DFT results

With PBEsol, we obtain for wurtzite AlSb in P63mc an elastic stiffness coefficient c$_{44}$ of 22.73 GPa, a VRH Poisson's ratio of 0.277, a longitudinal acoustic velocity (polycrystalline average) of 4.658 km s⁻¹, an isotropic aggregate V$_S$ of 2.586 km s⁻¹ and an elastic Debye temperature θ$_D$ of 278.1 K. When AlSb (F-43m) is measured, the Poisson's ratio is 0.268 (isotropic average of measured elastic constants), the longitudinal speed of sound is 4.91 km/s, the transverse speed of sound is 2.84 km/s and the Debye temperature is 292 K (referred to 0 K).
With PET-OMat-S (machine-learned potential), we obtain for Hf$_2$InN in No. 160 an elastic stiffness coefficient c$_{44}$ of 78.05 GPa, a VRH Poisson's ratio of 0.257, a longitudinal acoustic velocity (polycrystalline average) of 4.573 km s⁻¹, an isotropic aggregate V$_S$ of 2.617 km s⁻¹ and an elastic Debye temperature θ$_D$ of 336.8 K.
Calculations on Ag$_3$InAl$_2$Se$_6$ in No. 82 with PET-MAD-S 1.6+D3(BJ) (machine-learned potential) yield an elastic stiffness coefficient c$_{44}$ of 20.08 GPa and a VRH Poisson's ratio of 0.372.
Calculations on LiAgScAlSe$_4$ in No. 82 with r2SCAN yield an elastic stiffness coefficient c$_{44}$ of 15.97 GPa, a highest phonon frequency at q = 0 for the cell used in the calculation of 353.8 1/cm, a VRH Poisson's ratio of 0.369, a longitudinal acoustic velocity (polycrystalline average) of 3.838 km s⁻¹, an isotropic aggregate V$_S$ of 1.751 km s⁻¹ and an elastic Debye temperature θ$_D$ of 199.8 K.
Calculations on Ti$_2$Nb$_2$C$_3$N in No. 166 with SevenNet-0 (machine-learned potential) yield an elastic stiffness coefficient c$_{44}$ of 165.4 GPa, a VRH Poisson's ratio of 0.296, a longitudinal acoustic velocity (polycrystalline average) of 8.476 km s⁻¹, an isotropic aggregate V$_S$ of 4.565 km s⁻¹ and an elastic Debye temperature θ$_D$ of 688.1 K.
Calculations on PbSnO3 in R3c with HSE06 yield an elastic stiffness coefficient c$_{44}$ of 68.28 GPa, a VRH Poisson's ratio of 0.271, a longitudinal acoustic velocity (polycrystalline average) of 4.958 km s⁻¹, an isotropic aggregate V$_S$ of 2.780 km s⁻¹ and an elastic Debye temperature θ$_D$ of 385.5 K.
Calculations on chalcopyrite silver aluminum diselenide with GAM yield an elastic stiffness coefficient c$_{44}$ of 24.49 GPa, a VRH Poisson's ratio of 0.318, a longitudinal acoustic velocity (polycrystalline average) of 3.830 km s⁻¹, an isotropic aggregate V$_S$ of 1.980 km s⁻¹ and an elastic Debye temperature θ$_D$ of 220.8 K.
Calculations on Li$_2$ZnHfS$_4$ in No. 111 with PBEsol yield an elastic stiffness coefficient c$_{44}$ of 16.46 GPa, a highest phonon frequency at q = 0 for the cell used in the calculation of 373.6 1/cm, a VRH Poisson's ratio of 0.353, a longitudinal acoustic velocity (polycrystalline average) of 4.053 km s⁻¹, an isotropic aggregate V$_S$ of 1.929 km s⁻¹ and an elastic Debye temperature θ$_D$ of 234.4 K.
With SevenNet-l3i5 (machine-learned potential), we obtain for ZrCo$_2$P$_2$ in No. 164 an elastic stiffness coefficient c$_{44}$ of 78.55 GPa, a VRH Poisson's ratio of 0.350, a longitudinal acoustic velocity (polycrystalline average) of 6.221 km s⁻¹, an isotropic aggregate V$_S$ of 2.986 km s⁻¹ and an elastic Debye temperature θ$_D$ of 414.3 K.
Calculations on Ti$_4$HfGe$_3$ in No. 140 with PET-OMat-S (machine-learned potential) yield an elastic stiffness coefficient c$_{44}$ of 31.15 GPa, a highest phonon frequency at q = 0 for the cell used in the calculation of 296.7 1/cm, a VRH Poisson's ratio of 0.301, a longitudinal acoustic velocity (polycrystalline average) of 5.310 km s⁻¹, an isotropic aggregate V$_S$ of 2.835 km s⁻¹ and an elastic Debye temperature θ$_D$ of 368.3 K.
With PET-OMat-S (machine-learned potential), we obtain for Fe$_5$Co$_3$Pd$_2$ in No. 123 an elastic stiffness coefficient c$_{44}$ of 103.3 GPa, a VRH Poisson's ratio of 0.316, a longitudinal acoustic velocity (polycrystalline average) of 5.418 km s⁻¹, an isotropic aggregate V$_S$ of 2.811 km s⁻¹ and an elastic Debye temperature θ$_D$ of 404.3 K.
Calculations on Cs3Ag3As2 in R-3m with PBEsol yield an elastic stiffness coefficient c$_{44}$ of 9.15 GPa, a VRH Poisson's ratio of 0.334, a longitudinal acoustic velocity (polycrystalline average) of 2.403 km s⁻¹, an isotropic aggregate V$_S$ of 1.200 km s⁻¹ and an elastic Debye temperature θ$_D$ of 126.6 K.
Calculations on LaTiPt2Zn in I-4m2 with MACE-MPA-0 (machine-learned potential) yield an elastic stiffness coefficient c$_{44}$ of 24.76 GPa and a VRH Poisson's ratio of 0.396.
Calculations on Ti3Se in I-4 with SevenNet-l3i5 (machine-learned potential) yield an elastic stiffness coefficient c$_{44}$ of 38.83 GPa, a VRH Poisson's ratio of 0.338, a longitudinal acoustic velocity (polycrystalline average) of 5.361 km s⁻¹, an isotropic aggregate V$_S$ of 2.650 km s⁻¹ and an elastic Debye temperature θ$_D$ of 348.5 K.
Calculations on Co$_2$Cu$_5$ in No. 166 with MACE-MPA-0 (machine-learned potential) yield an elastic stiffness coefficient c$_{44}$ of 45.89 GPa, a VRH Poisson's ratio of 0.324, a longitudinal acoustic velocity (polycrystalline average) of 4.971 km s⁻¹, an isotropic aggregate V$_S$ of 2.536 km s⁻¹ and an elastic Debye temperature θ$_D$ of 372.7 K.
With MACE-MPA-0 (machine-learned potential), we obtain for TaV$_2$Co$_5$ in No. 139 an elastic stiffness coefficient c$_{44}$ of 99.35 GPa, a VRH Poisson's ratio of 0.333, a longitudinal acoustic velocity (polycrystalline average) of 5.338 km s⁻¹, an isotropic aggregate V$_S$ of 2.670 km s⁻¹ and an elastic Debye temperature θ$_D$ of 389.7 K.
With PET-OMat-S (machine-learned potential), we obtain for SrInAlS$_4$ in No. 125 an elastic stiffness coefficient c$_{44}$ of 13.01 GPa, a VRH Poisson's ratio of 0.274, a longitudinal acoustic velocity (polycrystalline average) of 4.080 km s⁻¹, an isotropic aggregate V$_S$ of 2.276 km s⁻¹ and an elastic Debye temperature θ$_D$ of 254.2 K.
With PET-OMat-S (machine-learned potential), we obtain for MnCo$_2$Ge in No. 123 an elastic stiffness coefficient c$_{44}$ of 115.8 GPa and a VRH Poisson's ratio of 0.288.
With MACE-MPA-0 (machine-learned potential), we obtain for In$_4$Ga$_3$N$_7$ in No. 119 an elastic stiffness coefficient c$_{44}$ of 80.89 GPa, a VRH Poisson's ratio of 0.296 and an empirically predicted hardness H$_V$ of 8.878 GPa.
With PET-OMat-S (machine-learned potential), we obtain for Hf2MnIr in P4/mmm an elastic stiffness coefficient c$_{44}$ of 74.88 GPa, a VRH Poisson's ratio of 0.303, a longitudinal acoustic velocity (polycrystalline average) of 4.435 km s⁻¹, an isotropic aggregate V$_S$ of 2.358 km s⁻¹ and an elastic Debye temperature θ$_D$ of 307.7 K.
With PET-OMat-S (machine-learned potential), we obtain for copper aluminum telluride in No. 156 an elastic stiffness coefficient c$_{44}$ of 15.75 GPa, a VRH Poisson's ratio of 0.321, a longitudinal acoustic velocity (polycrystalline average) of 3.752 km s⁻¹, an isotropic aggregate V$_S$ of 1.927 km s⁻¹ and an elastic Debye temperature θ$_D$ of 211.1 K. Measurements on CuAlTe2 (chalcopyrite, I-42d) find a Debye temperature of 303 K.
Calculations on BiSbSeTe2 in R3m with PET-OMat-S+D3(BJ) (machine-learned potential) yield an elastic stiffness coefficient c$_{44}$ of 26.69 GPa and a VRH Poisson's ratio of 0.279.
Calculations on Ru$_2$CoAl$_2$ in No. 139 with PET-OMat-S (machine-learned potential) yield an elastic stiffness coefficient c$_{44}$ of 119.0 GPa, a VRH Poisson's ratio of 0.302, a longitudinal acoustic velocity (polycrystalline average) of 5.989 km s⁻¹, an isotropic aggregate V$_S$ of 3.192 km s⁻¹ and an elastic Debye temperature θ$_D$ of 446.2 K.
Calculations on CdGaAsS in No. 160 with PET-MAD-S 1.6 (machine-learned potential) yield an elastic stiffness coefficient c$_{44}$ of 25.94 GPa, a VRH Poisson's ratio of 0.293, a longitudinal acoustic velocity (polycrystalline average) of 4.463 km s⁻¹, an isotropic aggregate V$_S$ of 2.414 km s⁻¹ and an elastic Debye temperature θ$_D$ of 278.1 K.
Calculations on YIr4Ge6 in I-42m with PET-OMat-S (machine-learned potential) yield an elastic stiffness coefficient c$_{44}$ of 61.06 GPa, a VRH Poisson's ratio of 0.314, a longitudinal acoustic velocity (polycrystalline average) of 4.620 km s⁻¹, an isotropic aggregate V$_S$ of 2.405 km s⁻¹ and an elastic Debye temperature θ$_D$ of 304.4 K.
With PET-OMat-S (machine-learned potential), we obtain for ZrTiAs2 in R3m an elastic stiffness coefficient c$_{44}$ of 86.26 GPa, a VRH Poisson's ratio of 0.267, a longitudinal acoustic velocity (polycrystalline average) of 5.680 km s⁻¹, an isotropic aggregate V$_S$ of 3.202 km s⁻¹ and an elastic Debye temperature θ$_D$ of 396.6 K.
With PET-MAD-S 1.6 (machine-learned potential), we obtain for Sr$_3$YZn$_4$ in No. 123 an elastic stiffness coefficient c$_{44}$ of 25.29 GPa, a VRH Poisson's ratio of 0.226, a longitudinal acoustic velocity (polycrystalline average) of 3.677 km s⁻¹, an isotropic aggregate V$_S$ of 2.187 km s⁻¹ and an elastic Debye temperature θ$_D$ of 239.7 K.
Calculations on V$_2$FeNiSn$_2$ in No. 122 with MACE-MPA-0 (machine-learned potential) yield an elastic stiffness coefficient c$_{44}$ of 23.17 GPa, a VRH Poisson's ratio of 0.375, a longitudinal acoustic velocity (polycrystalline average) of 4.771 km s⁻¹, an isotropic aggregate V$_S$ of 2.133 km s⁻¹ and an elastic Debye temperature θ$_D$ of 280.1 K.
With PET-OMAD-S (machine-learned potential), we obtain for YScRhPt in No. 99 an elastic stiffness coefficient c$_{44}$ of 44.90 GPa, a VRH Poisson's ratio of 0.358, a longitudinal acoustic velocity (polycrystalline average) of 4.236 km s⁻¹, an isotropic aggregate V$_S$ of 1.993 km s⁻¹ and an elastic Debye temperature θ$_D$ of 253.6 K.
With PET-OMat-S (machine-learned potential), we obtain for HfIrGe in P63mc an elastic stiffness coefficient c$_{44}$ of 47.92 GPa, a VRH Poisson's ratio of 0.356, a longitudinal acoustic velocity (polycrystalline average) of 3.963 km s⁻¹, an isotropic aggregate V$_S$ of 1.871 km s⁻¹ and an elastic Debye temperature θ$_D$ of 242.1 K. As measured, HfIrGe (Pnma) has a Debye temperature of 301 K (polycrystal, calorimetric, T^3 term of low-temperature specific heat).
With SevenNet-l3i5 (machine-learned potential), we obtain for Ba$_3$FeNb$_2$O$_9$ in No. 164 an elastic stiffness coefficient c$_{44}$ of 27.35 GPa, a highest phonon frequency at q = 0 for the cell used in the calculation of 759.8 1/cm, a VRH Poisson's ratio of 0.369, a longitudinal acoustic velocity (polycrystalline average) of 5.348 km s⁻¹, an isotropic aggregate V$_S$ of 2.436 km s⁻¹ and an elastic Debye temperature θ$_D$ of 335.9 K.
With SevenNet-0 (machine-learned potential), we obtain for La$_5$NS$_4$ in No. 166 an elastic stiffness coefficient c$_{44}$ of 44.30 GPa, a VRH Poisson's ratio of 0.347, a longitudinal acoustic velocity (polycrystalline average) of 4.660 km s⁻¹, an isotropic aggregate V$_S$ of 2.258 km s⁻¹ and an elastic Debye temperature θ$_D$ of 262.1 K.